DFT results

- β-selenium dioxide: DD-r2SCANH calculated band gap 6.28 eV
- AlGaInP3 (C222_1, No. 20): PET-OMAD-S+D3(BJ) (machine-learned potential) bulk modulus 80 GPa
- Co2GdIrPt2 (Imma, No. 74): HISS (remark: doubtful) alloy formation enthalpy from the P6/mmm parent compounds GdIr3Pt2 and GdCo3Pt2 -10.88 meV per atom
- Al2H2Sr (P-3m1, No. 164), at the lattice parameters of SrGa2H2: revTPSS calculated band gap 0.00 eV
- GeBiTe3 (R-3), +4.5% uniaxial strain along [1-100]: HSE06+D3(BJ) cell volume per atom 31.6 Å³/atom
- GaSe3Sn (P-31m, No. 162): rVV10 average DOS within approximately ±0.2 eV of the Fermi level 0.107 states/eV per atom, elastic modulus C11 81.43 GPa, elastic modulus C12 39.80 GPa, elastic modulus C13 10.82 GPa, elastic modulus C33 34.97 GPa, elastic modulus C44 -0.06 GPa
- Ag2B (Pnnm, No. 58), at the lattice parameters of Pd2B: r2SCAN-L average DOS within approximately ±0.4 eV of the Fermi level 0.477 states/eV per atom
- Ge4SSeTe2 (R3m): MACE-MPA-0 (machine-learned potential) cell volume per atom 25.2 Å³/atom
- GeTaV (I4/mmm, No. 139): optB88-vdW average DOS within approximately ±0.2 eV of the Fermi level 0.596 states/eV per atom
- AlAs2NSb2 (P3m1, No. 156): PET-OMAD-S (machine-learned potential) cell volume per atom 23.3 Å³/atom
- AlAs3NSb3 (Cm, No. 8), under biaxial strain of -1.5% in the (001) plane: HSE06 hybrid DFT calculated band gap 0.00 eV
- kotulskite (PdTe) (P63/mmc), +2.4% biaxial strain in the (10-10) plane, other dimensions held: r2SCAN meta-GGA average DOS within approximately ±0.2 eV of the Fermi level 0.535 states/eV per atom, average vF 5.557 10⁵ m/s, Drude ħω_p (rms average over x, y and z) 5.525 eV, product of resistivity and electron mean free path, averaged over directions 11.48 10⁻¹⁶ Ω m², strain energy Es 15.76 meV per atom, mean in-plane stress σ∥ (positive = tensile) 4.548 GPa
- ZrSeTe (C2/m): vdW-DF-cx average DOS within approximately ±0.2 eV of the Fermi level 0.139 states/eV per atom
- Ba2GaPt3 (Pmm2, No. 25): HSE06 hybrid DFT cell volume per atom 26.2 Å³/atom
- LiSTeY (P3m1, No. 156): HSE06 hybrid DFT calculated band gap 2.55 eV
- TiMo2Si2C5 (R3m), -2% biaxial strain in the (0001) plane: HSE06 hybrid DFT average DOS within approximately ±0.2 eV of the Fermi level 0.359 states/eV per atom, strain energy Es 12.31 meV per atom, mean in-plane stress σ∥ (positive = tensile) -8.604 GPa
- SrS2 (Immm), on the lattice of BaS2: MACE-MPA-0 (machine-learned potential) (remark: without LO-TO splitting) highest optical phonon frequency at Γ 427 cm⁻¹; vs lab value: SrS2 (C2/c): highest zone-centre phonon = 474 cm⁻¹ (nanostructure, Raman)
- BrI2KSn (P2_1/m, No. 11): optB88-vdW enthalpy of formation -1.47 eV/atom
- In4P3As (P3m1), +2.4% uniaxial strain along [0001]: r2SCAN meta-GGA strain energy Es 5.376 meV per atom, σ (uniaxial, tension positive) 2.714 GPa
- Au2CdLa (Fm-3m, No. 225): rev-vdW-DF2 average DOS within approximately ±0.2 eV of the Fermi level 0.763 states/eV per atom, average vF 5.608 10⁵ m/s
- Cu4InLa (F-43m, No. 216): GGA-PBEsol cell volume per atom 16.2 Å³/atom
- GeSi4Sn (Cm, No. 8): PET-OMat-S (machine-learned potential) cell volume per atom 23.1 Å³/atom
- GaAl4P5 (I-4), -1.6% biaxial strain in the (001) plane: HSE06 hybrid DFT calculated direct gap Eg,dir 2.588 eV
- K5BrI4 (I4/mmm): mBEEF harmonic average of the effective mass of holes over crystal directions 1.530 mₑ